First-principles data

r2SCAN meta-GGA run on ScNbNi2Sn2 (P-4m2) finished: magnetization M = 0.00 Bohr magnetons per atom
GGA-PBE run on YB3 (Pbam) finished: magnetization M = 0.00 Bohr magnetons per atom
r2SCAN+rVV10 run on CuReO4 (C2/c) finished: mass per unit volume = 7.43 g/cc, decomposition energy (negative if stable) = 40 meV atom⁻¹, cohesive energy of the solid = 5.35 eV/atom; vs measured: CuReO4 (phase not stated): density = 5.7 g/cm³
r2SCAN meta-GGA run on Cs2HgCl4 (Ama2) finished: E_f = -1.66 eV/atom
r2SCAN meta-GGA run on Eu2SiN3H (Immm) finished: calculated band gap = 0.00 eV
r2SCAN+U run on CsCrF3 (C2/c) finished: largest local moment = 3.04 μ_B, magnetization = 0.00 T, lowest energy among non-FM spin configurations, referenced to FM = -31.2 meV per magnetic atom
r2SCAN+rVV10 run on RbBiSiS4 (P2_1/c) finished: volume = 26.2 Å³/atom; vs measured: volume = 26.63 Å³/atom (153 K, diffraction)
HSE06 hybrid DFT run on Cs2AgLuBr6 (Fm-3m) finished: volume = 35.9 Å³/atom
r2SCAN meta-GGA run on Na2CdS2 (C2/c) finished: mass per unit volume = 3.05 g/cc, cohesive energy of the solid = 2.91 eV/atom
r2SCAN meta-GGA run on LiCuCo4O8 (F-43m) finished: volume = 9.1 Å³/atom
a study of an altermagnet's splitting in HSE06 (with r2SCAN+U's k-mesh correction) run on CrThO3 (Pnma) (remark: from a coarse k-mesh) finished: average altermagnetic spin splitting (HSE06) = 0.009 eV
r2SCAN+U run on NiCoOF3 (Pmn2_1) finished: volume = 10.8 Å³/atom
rev-vdW-DF2 run on TlOH (R3m) finished: magnetization M = 0.00 Bohr magnetons per atom
r2SCAN+rVV10 run on TlAuTe4 (P2/c) finished: magnetization M = 0.00 Bohr magnetons per atom
r2SCAN+rVV10 run on B2 CsI finished: E_f = -1.80 eV/atom; vs measured: formation enthalpy = -337 kJ/mol, or -1.746 eV/atom (298 K)
Boltzmann equation in PET-MAD (on a structure that the potential relaxed and DFT didn't) run on KBa3SnSb (R3m), temperature: 300 finished: Λ50 at 300 K (phonon BTE, MLIP) = 28.3 nm
HSE06 hybrid DFT run on Li2BeF4 (Fd-3m) finished: calculated band gap = 11.60 eV
r2SCAN+rVV10 run on LaPtAu (C2/m) finished: magnetization M = 0.00 Bohr magnetons per atom
r2SCAN+U run on Rb2MgCrF6 (P4/mmm) finished: mass per unit volume = 4.22 g/cc, decomposition energy (negative if stable) = 36 meV atom⁻¹
r2SCAN meta-GGA run on CeCd2F8 (I-42m) finished: mass per unit volume = 5.36 g/cc, decomposition energy (negative if stable) = 18 meV atom⁻¹, cohesive energy of the solid = 4.35 eV/atom
r2SCAN+D4 run on Cl2·2H2O (C2) finished: volume = 13.9 Å³/atom
r2SCAN+D3 run on C4H10O3Se3 (P1) finished: mass per unit volume = 2.37 g/cc
HSE06 hybrid DFT run on Lu2InF7 (Cmm2) finished: E_f = -3.73 eV/atom
r2SCANh run on Sr2NH (R-3m) finished: volume = 19.8 Å³/atom